First-principles data

In3AlGa2Sb6 (C2)
functional: PBEsol
mean distance from Ga to its 4 nearest neighbours: 2.674 Å
mean distance from Al to its 4 nearest neighbours: 2.691 Å

hexagonal NbSi$_{2}$, (0001) surface, thickness t = 4.4 Å
functional: PBE
remark: doubtful: it includes the strain energy of another functional's geometry
surface energy: 2.20 J/m2

SrRuO3 (Pnma), (001) surface, 8.4 Å film
functional: PBE
remark: doubtful: differences from other cells or methods may come from unequal k-meshes, smearings or other settings
largest spin moment on one atom: 0.989 μB

tetragonal lead titanium tantalum oxide Pb$_{2}$TiTaO$_{6}$ (No. 123), neutral lead monovacancy, 30-atom supercell, referenced to the pure elements
functional: revPBE
remark: doubtful: it includes the strain energy of another functional's geometry
formation energy: -1.51 eV

triclinic SnGeSi$_{22}$ (No. 1)
functional: r2SCAN
remark: doubtful: it includes the strain energy of another functional's geometry
energy of mixing from GeSi11 and SnSi11 in the Cm structure: 0.806 meV/atom

D019 WCo3 (P63/mmc)
functional: PBEsol
lattice constant a: 5.046 Å
lattice constant c: 4.045 Å
experimental value: a = 5.12, c = 4.116 Å (quoted from experiment)

LiSnNO (Pca21)
functional: MACE-MPA-0 (machine-learned potential)
volume: 13.5 Å³/atom

monoclinic AgAl$_{3}$ intermetallic (No. 12), (001) surface, thickness t = 14.4 Å
functional: PBE
work function: 3.88 eV

Al3BN4 (P-43m)
functional: revPBE
volume: 9.4 Å³/atom

monoclinic SbPO$_{4}$ (No. 11), (010) surface, thickness t = 7.3 Å
functional: r2SCAN
electron affinity: 2.76 eV

cubic inverse perovskite Ca$_{3}$GeO
functional: MACE-MPA-0 (machine-learned potential)
bulk modulus: 61 GPa

monoclinic ZrVAs$_{2}$Cl$_{2}$ (No. 6)
functional: LDA
remark: doubtful: it includes the strain energy of another functional's geometry
formation energy: -0.83 eV/atom